| Compound | Symmetry | Case | Method | Remark | net magnetization [μB per atom] | lab value |
|---|---|---|---|---|---|---|
| FeCo5Al6 | Cmmm, No. 65 | (010) face, 6.0 Å thick film | r²SCAN+rVV10 | - | 0.48 | - |
| AgMnZrS4 | Imma, No. 74 | - | HSE06 | not the ground state | 0.57 | - |
| V4GaS8 | F-43m | (001) surface, 4.8 Å film | PBEsol | - | 0.23 | - |
| CrGe2F6 | P-1, No. 2 | 2D form, 1 layer thick | HISS | - | 0.44 | - |
| PdNi3 | P4/mmm, No. 123 | - | PBEsol | - | 0.53 | Ni0.75Pd0.25 (alloy, Fm-3m): saturation moment per atom 0.59 μB |
| NiVO4 | C2/m, No. 12 | - | PBEsol | - | 0.09 | - |
| CsVS3 | - | (100)-oriented film, roughly 10 angstroms thick, using the ordered phase's crystallographic axes | r2SCAN | - | 0.20 | - |
| Co4NiCu | P3m1, No. 156 | (11-20) face, 4.9 Å thick film | SOGGA | - | 1.28 | - |